Mg<sub>2</sub>Pb<sub>5</sub>S<sub>5</sub>Se<sub>2</sub> (space group Cm, #8), -3% strain applied along the [010] axis / r2SCAN / atomic volume 24.6 Å³/atom
yttrium niobium nitride (YNbN<sub>2</sub>) (space group P-6m2, #187) / r2SCAN / atomic volume 12.3 Å³/atom
C<sub>4</sub>H<sub>9</sub>NO<sub>2</sub>Se (space group P-1, #2), +0.5% strain applied along the [010] axis / r2SCAN+D3(BJ) / atomic volume 8.9 Å³/atom
intermetallic FeAlSn (space group I4mm, #107), +2.25% isotropic strain within the (001) plane / SOGGA11 / atomic volume 16.7 Å³/atom
aluminum nitride (AlN) (space group F-43m, #216) / r2SCAN / atomic volume 10.4 Å³/atom [experiment: AlN (P63mc): volume 10.43 Å³/atom (diffraction)]
MgCdZnSnS<sub>4</sub> (space group I-4, #82) / HSE06 / atomic volume 25.0 Å³/atom
TiNb3Ga4 (space group Pmm2), +3% biaxial strain in the (001) plane / r2SCAN / atomic volume 17.1 Å³/atom
indium sulfide (In<sub>3</sub>S<sub>4</sub>) (space group Cmmm, #65) / PBEsol / atomic volume 22.3 Å³/atom [experiment: In3S4 (Fd-3m): volume 22.02 Å³/atom (diffraction)]
intermetallic MgZr<sub>2</sub>Mo (space group P4/mmm, #123), +1.5% strain applied along the [001] axis / SOGGA11 (remark: doubtful: it relaxed to a cell whose proportions differ from the given one's by over 8%) / atomic volume 21.7 Å³/atom
RhPdAs (space group P-62m), -2% uniaxial strain along [0001] / PBEsol / atomic volume 14.5 Å³/atom
SrLaZn2Si2 (space group C2/m) / PET-OMat-S (machine-learned potential) / atomic volume 23.3 Å³/atom
MgHg2Zn3Te6 (space group Pmm2) / HSE06 / atomic volume 31.8 Å³/atom
Cu<sub>2</sub>TiSeTe<sub>2</sub> (space group Cmc2<sub>1</sub>, #36) / SevenNet-0 (machine-learned potential) / atomic volume 22.2 Å³/atom
BeCu2SiTeSe3 (space group Pm) / PET-OMat-S (machine-learned potential) / atomic volume 21.8 Å³/atom
intermetallic CrPd<sub>3</sub> (space group I4/mmm, #139) / TM / atomic volume 14.4 Å³/atom
zirconium sulfide (Zr<sub>5</sub>S<sub>4</sub>) (space group I4/m, #87), +1.5% isotropic strain within the (001) plane / PBEsol / atomic volume 20.3 Å³/atom
Sb3Te4 (space group R-3m), at 1.5 GPa / r2SCAN+D3(BJ) / atomic volume 30.7 Å³/atom
tungsten aluminum oxide (WAlO<sub>4</sub>) (space group Cmmm, #65) / r2SCAN / atomic volume 9.9 Å³/atom [experiment: WAlO4 (C2/m): volume 9.78 Å³/atom (diffraction)]
zirconium titanate (ZrTiO<sub>4</sub>) (space group P-42<sub>1</sub>m, #113), -1% strain applied along the [001] axis / r2SCAN+rVV10 / atomic volume 11.5 Å³/atom
rubidium zinc mercury fluoride (Rb<sub>2</sub>ZnHgF<sub>6</sub>) (space group Fm-3m, #225) / PBEsol / atomic volume 16.0 Å³/atom
germanium tetrafluoride (GeF<sub>4</sub>) (space group C2/c, #15), +3% isotropic strain within the (010) plane / PET-OMAD-S+D3(BJ) (machine-learned potential) / atomic volume 15.6 Å³/atom [experiment: unstrained GeF4 (I-43m): volume 16.50 Å³/atom (diffraction)]
Al<sub>4</sub>SiO<sub>8</sub> (space group C2/m, #12) / MACE-MPA-0 (machine-learned potential) / atomic volume 9.8 Å³/atom
NiGeO2 (space group P1), at 4 GPa / PET-OMat-S (machine-learned potential) / atomic volume 12.2 Å³/atom
calcium silver silicide (CaAg<sub>2</sub>Si<sub>2</sub>) (space group I4/mmm, #139), -1.2% isotropic strain within the (100) plane / r2SCAN / atomic volume 18.7 Å³/atom
vanadium cobalt silicide (V<sub>5</sub>Co<sub>6</sub>Si) (space group Cmmm, #65) / r2SCAN / atomic volume 11.8 Å³/atom
manganese hafnium molybdenum oxide (Mn<sub>2</sub>HfMoO<sub>8</sub>) (space group Cmmm, #65) / MACE-MPA-0 (machine-learned potential) / atomic volume 12.0 Å³/atom
zinc scandium aluminum oxide (Zn<sub>4</sub>ScAlO<sub>7</sub>) (space group P6<sub>3</sub>/mmc, #194) / r2SCAN / atomic volume 11.3 Å³/atom
CZTS (Cu<sub>2</sub>ZnSnS<sub>4</sub>) (space group Pmn2<sub>1</sub>, #31), +1.2% isotropic strain within the (010) plane / HSE06 / atomic volume 20.5 Å³/atom [experiment: unstrained Cu2ZnSnS4 (I-4): volume 20.02 Å³/atom (293 K, diffraction)]
HgZn<sub>3</sub>S<sub>2</sub>Se<sub>2</sub> (space group R3m, #160), -1% isotropic strain within the (0001) plane / MACE-MPA-0 (machine-learned potential) / atomic volume 23.1 Å³/atom
Nb2RuCo3 (space group R-3m), +3% biaxial strain in the (0001) plane / r2SCAN / atomic volume 13.6 Å³/atom
lead cadmium tin telluride (Pb<sub>2</sub>CdSnTe<sub>4</sub>) (space group R3m, #160), 0.5 GPa / r2SCAN / atomic volume 32.1 Å³/atom
LaHfNO2 (space group Pmma) / MACE-MPA-0 (machine-learned potential) / atomic volume 14.1 Å³/atom